Computed values

NaSbS2 (C2/m), biaxially strained by +3% in the (001) plane, cell otherwise fixed by HSE06@PBE => calculated smallest direct gap 0.919 eV; vs experimental value: NaSbS2 (alloy, Fm-3m): smallest direct gap 2.0 eV (film, optical absorption)
HgPb2O2Cl2 (C2/m) by rev-vdW-DF2 => calculated smallest direct gap 2.345 eV
Al4ScYN6 (Pm), under uniaxial strain of -1.2% in the [001] direction by GGA-PBEsol => calculated smallest direct gap 1.147 eV
FeO4 (I-42m) by sX-LDA => calculated smallest direct gap 1.591 eV
Al2Se3 (Pna21) by evGW0@PBEsol => calculated smallest direct gap 1.883 eV; vs experimental value: Al2Se3 (wurtzite, P63mc): band gap 3.1 eV (298 K)
AuCl3 (P21/c) by rev-vdW-DF2 => calculated smallest direct gap 1.114 eV
C8H2Cl4O4 (C2/m) by HSE06+D3(BJ) => calculated smallest direct gap 4.594 eV
CaB2Se4 (I4/m), lattice fixed to that of CaB2S4 by HSE => calculated smallest direct gap 2.824 eV, hole mass (harmonic mean over directions) 0.615 m_e
RhSbS (Pmn21), under uniaxial strain of +1.5% in the [100] direction, other dimensions fixed by HSE => calculated smallest direct gap 1.596 eV
wurtzite ZnTe (P63mc), -1.6% biaxial strain in the (10-10) plane by GGA-PBEsol => calculated smallest direct gap 1.327 eV; vs experimental value: ZnTe (P63mc): band gap 2.3 eV (nanostructure, micro-photoluminescence of single nanowires at room temperature)
InScLa2O6 (C2/m) by r²SCAN => calculated smallest direct gap 4.884 eV
Ga4AlP5 (R3m), +2.4% biaxial strain in the (0001) plane, other dimensions held by r²SCAN => calculated smallest direct gap 1.737 eV